## ordered WS₁.₅Se₀.₅, two-dimensional (2D) nanosheet, uniaxial strain εxx = +1.5%, x ∥ shortest lattice vector
PBE results
remark: doubtful
VBM depth below vacuum: 5.32 eV

## alpha-quartz silica
GW (G0W0 from PBE) results
calculated band gap: 8.83 eV
expt.: band gap 9.0 eV (quartz, approximate)

## TaSi₄C₅ (P3m1), ε_biax = +1.5% in the (0001) plane, all other strains zero
r²SCAN+rVV10 results
density of states within about 0.2 eV of the Fermi energy: 0.238 states/eV per atom

## corundum-type gallium oxide, uniaxial strain ε = -1.5% along [11̄00]
LDA results
calculated band gap: 2.83 eV
expt.: unstrained Ga2O3 (α, corundum, R-3c): band gap 5.1 eV

## Ta₂VC₃ (C2/c)
LDA results
density of states within about 0.4 eV of the Fermi energy: 0.439 states/eV per atom

## CrTaTe₄ (P2/m), ferromagnetic configuration
LDA results
density of states within about 0.4 eV of the Fermi energy: 0.914 states/eV per atom
largest atomic spin magnetic moment: 0.001 Bohr magnetons

## ordered GaP₀.₅As₀.₅ (Cm), uniaxial strain ε = +1.6% along [001]
GLLB-SC results
harmonic mean of the directional hole effective masses: 0.215 m0

## MoReS₄ (P3̄m1)
PBE+D3(BJ) results
formation energy: -0.71 eV atom⁻¹

## ordered Ge₀.₆₂₅Si₀.₃₇₅ (P3m1)
Tersoff (force field) results
remark: without LO-TO splitting
highest Γ-point phonon frequency: 501 cm^-1

## Ca2FeMoO6 (P21/c), +1.5% biaxial strain in the (010) plane
PBEsol results
remark: doubtful
largest O–ligand distance in the first coordination shell: 1.948 angstrom
perpendicular strain ε⊥ along the (010) normal: -1.495 %

## lanthanum lutetium oxide (LaLuO₃) (P3m1), (0001) biaxial strain, ε = +0.8%
MACE-MPA-0 (machine-learned potential) results
remark: without LO-TO splitting
highest Γ-point phonon frequency: 503 cm^-1

## Ni3AlB6O15 (R3)
PBE+U results
unit-cell parameter a: 11.96 angstrom
cell parameter along the c axis: 6.550 angstrom

## ordered Sn₀.₆₂₅Ge₀.₃₇₅O (P4mm), P4mm-ordered, unlike-pair fraction 50%
HSE06@PBE results
calculated Eg (direct): 2.133 eV

## Na₃Cl₂Br (P6̄m2), ε_biax = +3% in the (0001) plane, all other strains zero
PW91 results
calculated Eg (direct): 3.958 eV

## YSc₂GaN₄ (P1)
LDA results
V/N: 11.5 Å3/atom

## lithium thiogallate (LiGaS₂) (P3m1)
RPBE results
calculated band gap: 0.00 eV
expt.: LiGaS2 (Pna21): band gap 4.15 eV

## germanium diselenide (GeSe₂) (P4₂/nmc)
PBE+D3(BJ) results
volumetric mass density: 5.089 g/cm3
mean nearest-neighbor separation: 2.405 angstrom
unit-cell parameter a: 3.702 angstrom
average distance from the Se site to its 2 nearest neighbors: 2.405 angstrom
expt.: GeSe2 (orthorhombic): density 4.345 g/cm³

## NbAlB₄ (Pmmm), ε_biax = +2.4% in the (100) plane, all other strains zero
PBE results
density of states within about 0.2 eV of the Fermi energy: 0.234 states/eV per atom
total energy per atom referenced to zero strain: 17.38 meV atom⁻¹
mean in-plane stress (negative in compression): 12.34 GPa

## PtRhCo₂ (P2/m)
PBEsol results
density of states within about 0.2 eV of the Fermi energy: 1.411 states/eV per atom
mean carrier speed at the Fermi energy: 2.362 10⁵ m/s
spin polarisation near the Fermi level: -58.45 %
largest atomic spin magnetic moment: 1.926 Bohr magnetons

## VZrS₂Te₂ (P6̄m2), constrained to the WZrS₂Te₂ lattice
rVV10 results
magnetization M: 0.15 μB/atom

## ordered InAs₀.₄Sb₀.₆ (I4̄m2)
PBE results
V/N: 33.7 Å3/atom

## ScNbNi₂ (Pm), uniaxial strain ε = -2.4% along [100]
PBEsol results
unit-cell parameter a: 2.918 angstrom
b: 4.148 angstrom
cell parameter along the c axis: 5.042 angstrom
volumetric mass density: 7.252 g/cm3
mean nearest-neighbor separation: 2.596 angstrom
minimum first-shell coordination distance d_min of Sc: 2.607 angstrom

## MnCuSb (F-43m)
PBE results
remark: not the ground state
density of states within about 0.2 eV of the Fermi energy: 0.446 states/eV per atom
mean carrier speed at the Fermi energy: 5.589 10⁵ m/s
spin polarisation near the Fermi level: -23.74 %
largest atomic spin magnetic moment: 4.317 Bohr magnetons
expt.: ordered moment 3.4 μB (for Mn, 10 K, time-of-flight neutron powder diffraction refinement)

## CdZnIn4O8 (F-43m)
PBE results
remark: doubtful
harmonic mean of the directional hole effective masses: 3.757 m0